First-principles data

We ran HLE17 on orthorhombic Se [Cmcm] and found that its calculated E<sub>g</sub>^dir is 1.409 eV. Experiment gives Se (P3221) a smallest direct gap of 1.95 eV (at an unstated temperature).

We ran SOGGA on orthorhombic CdSiO<sub>3</sub> [Pmma] and found that its calculated E<sub>g</sub>^dir is 1.933 eV. Experimentally, CdSiO3 (P21/c) has a band gap of 5.1 eV (powder, 10 K, synchrotron UV-VUV luminescence excitation edge).

When rhombohedral AuK<sub>3</sub>S<sub>2</sub> [R32] is calculated with HSE12s, the calculated E<sub>g</sub>^dir is 2.642 eV and the reciprocal of the direction-averaged inverse hole effective mass is 2.223 m_e.

We ran PBEsol on triclinic CuAu<sub>2</sub>PO<sub>4</sub> [P1] (remark: doubtful: the gap is so narrow that the bands may be crossed or inverted) and found that its calculated E<sub>g</sub>^dir is 0.488 eV.

We ran PBEsol on NaLi2Rh3S6 [R-3] and found that its calculated E<sub>g</sub>^dir is 0.960 eV.

When monoclinic C<sub>5</sub>H<sub>6</sub>O<sub>2</sub> [P2<sub>1</sub>/c] (at p = 3 GPa) is calculated with HSE06+D3(BJ), the calculated E<sub>g</sub>^dir is 3.889 eV.

We ran HSE06+D3 on monoclinic C<sub>7</sub>H<sub>6</sub>P<sub>2</sub> [P2<sub>1</sub>] and found that its calculated E<sub>g</sub>^dir is 3.257 eV.

We ran r2SCAN0 on monoclinic Sn<sub>2</sub>SSe<sub>3</sub> [Cm] and found that its calculated E<sub>g</sub>^dir is 3.492 eV.

When monoclinic Ge<sub>2</sub>Sb<sub>4</sub>SeTe<sub>7</sub> [Pm] is calculated with B3LYP (remark: doubtful), the calculated E<sub>g</sub>^dir is 0.833 eV.

When monoclinic C<sub>2</sub>H<sub>5</sub>N<sub>3</sub>O<sub>3</sub> [Cc] (at p = 3 GPa) is calculated with r2SCAN+rVV10, the calculated E<sub>g</sub>^dir is 3.456 eV.

When a two-dimensional crystal of CdBr<sub>2</sub> (uniaxial strain of +2% in the sheet plane, transverse to the shortest primitive vector, no Poisson relaxation) is calculated with BLYP, the calculated E<sub>g</sub>^dir is 2.889 eV.

When orthorhombic CS<sub>2</sub> [Cmce] (at p = 2 GPa) is calculated with DD-r2SCANH, the calculated E<sub>g</sub>^dir is 4.464 eV and the median optical transition energy is 6.086 eV.